Computed values

Rb3TaO8 (I-42m), neutral Rb vacancy (8-fold site), 24-atom cell / DFT (PBEsol) / M_tot per cell 1 Bohr magnetons / largest atomic spin magnetic moment 0.118 Bohr magnetons
Ga2TeSe (P-3m1, no. 164), 2D sheet, 2 layers / HSE06@PBE / calculated minimum vertical band gap 1.597 eV [observed: GaTe0.5Se0.5 (alloy, monoclinic, C2/m): band gap 1.8 eV (nanostructure, photoluminescence)]
Al2O3 (R-3, no. 148) / DFT (PBEsol) / atomic volume 9.1 Å^3/atom [observed: Al2O3 (R-3c): volume 8.50 Å³/atom (diffraction)]
BiSnSbTe4 (R3m, no. 160) / r2SCAN+rVV10 / directionally averaged hole effective mass (harmonic mean) 0.070 m₀